Crystal	Space group	System	Functional	Remark	ΔHf [eV per atom]	measured
Zr3B4	Immm	-	SOGGA11	-	-0.84	-
Lu-Pt-Ni compound LuPt₂Ni	P4/mmm	-	GGA-PBEsol	-	-0.83	-
In₃NAsSb	Cm	ordered, space group Cm, 67% unlike pairs	r²SCAN	-	-0.02	-
Mo₂NbSe₄Te₂	P6̄m2	-	LDA	-	-0.54	-
palladium telluride (Pd₂Te)	P6₃/mmc	-	RPA@r2SCAN	-	-0.24	-
Ca2Ge	Fm-3m	-	rSCAN	doubtful: it includes the strain energy of another functional's geometry	-0.70	-
nickel antimonide (Ni₃Sb)	Pm3̄m	-	vdW-DF-cx	-	-0.06	Ni3Sb (δ, Pmmn): formation enthalpy = -75.3 kJ/mol
AlKSTe	I2₁2₁2₁	-	HSE06	doubtful: it includes the strain energy of another functional's geometry	-1.11	-
TaPtS2Se2	Pm	-	RPA@r2SCAN	doubtful: it includes the strain energy of another functional's geometry	-0.64	-
Al₂In₂AsSb₃	Fmm2	-	BLYP	-	-0.35	-
rubidium calcium lutetium fluoride (RbCaLuF₆)	P6̄	-	GGA-PBEsol	-	-3.73	-
Ni₂Ge₃Si	Aem2	-	MACE-MPA-0 (machine-learned potential)	-	-0.19	-
sodium cadmium gallium oxide (NaCd₂GaO₄)	I4̄2m	-	RPA@r2SCAN	doubtful: it includes the strain energy of another functional's geometry	-1.65	-
plutonium iron boride (PuFe₃B₂)	P6/mmm	-	MS-PBEl	doubtful	-0.33	-
HgBeGe₂P₄	Aem2	-	r²SCAN	-	-0.10	-
Ni-Cu-Al compound Ni₂CuAl	P2/m	-	GGA-PBEsol	-	-0.26	Ni2CuAl (alloy, Pm-3m): formation enthalpy = -155.6 kJ/mol (high-temperature direct reaction calorimetry)
Li2Ba7Pb2P12O40	P-1	-	r²SCAN	-	-2.74	-
Fe6AlGe2	P-62m	-	r²SCAN	doubtful	0.01	-
Ta-Nb-W compound Ta₄Nb₃W	P4/mmm	-	r²SCAN	-	-0.02	-
Au3CuIn2	P3m1	-	PET-OMat-S (machine-learned potential)	-	-0.01	-
tantalum titanium tungsten carbide (Ta₃TiW₂C₃)	P3m1	-	SCAN	doubtful: it includes the strain energy of another functional's geometry	-0.45	-
InB₄P₄Sb	Imm2	-	HSE06	doubtful: it includes the strain energy of another functional's geometry	-0.02	-
CaSiS₃	Pm3̄m	-	GAM	-	-0.45	-
yttrium scandium indium nitride (Y₆ScInN₈)	P2/m	-	PET-OMAD-S (machine-learned potential)	-	-1.63	-